First-principles data

[DFT-LDA] InBSb2 [P3m1]: volume = 24.8 Å³ per atom
[DFT (PBEsol)] Hg4SeTe2S [No. 39], (001) in-plane biaxial strain of -0.75%: volume = 30.6 Å³ per atom
[DFT-LDA] CaF2-type NiSi2, (001) in-plane biaxial strain of +0.75%: volume = 12.7 Å³ per atom; vs observed: unstrained NiSi2 (Fm-3m): volume = 13.17 Å³/atom (diffraction)
[r2SCAN meta-GGA] MoHfN2 [No. 164], (10-10) in-plane biaxial strain of -1.6%: volume = 10.7 Å³ per atom
[DFT (PBE)] CrHf2Ta3Sb2 [No. 6]: volume = 18.9 Å³ per atom
[PBE+D3(BJ)] ZrNCl [R-3m], at 4.5 GPa: volume = 16.0 Å³ per atom; vs observed: ZrNCl (R-3m) at ambient pressure: volume = 17.29 Å³/atom (diffraction)
[MACE-MPA-0 (machine-learned potential)] NiRu5 [No. 187]: volume = 13.5 Å³ per atom
[DFT-LDA] NbLiO3 [No. 12], +1.6% strain applied along the [010] axis: volume = 11.5 Å³ per atom; vs observed: unstrained NbLiO3 (R3c): volume = 10.55 Å³/atom (diffraction)